Calculated properties

## WTiIr2O8 (Immm)
GGA-PBEsol results
Debye temperature from elastic wave velocities: 439.3 K

## zinc telluride (ZnTe) (F4̄3m)
GGA-PBEsol results
theoretical largest energy gap near the Fermi level: 1.278 eV
theoretical HOMO-LUMO gap: 1.278 eV
experiment: band gap 2.39 eV (2 K)